DFT results

* bertrandite (Be4H2O9Si2): RPBE cell length a 8.888 Å, b lattice parameter 15.697 Å, c 4.668 Å; vs expt.: a = 8.713, b = 15.268, c = 4.568 Å (diffraction, on the paper's own axes)
* Pd2Si in P-62m: rVV10 cell length a 6.568 Å, c 3.556 Å; vs expt.: a = 6.49, c = 3.43 Å (C22)
* NaCl-type thorium mononitride: GGA-PBEsol cell length a 5.124 Å; vs expt.: a = 5.16 Å (NaCl type)
* monoclinic Li2MoO6Te in P21/c, #14: revPBE cell length a 5.479 Å, b lattice parameter 13.652 Å, c 8.647 Å, unit-cell angle β 124.15 degrees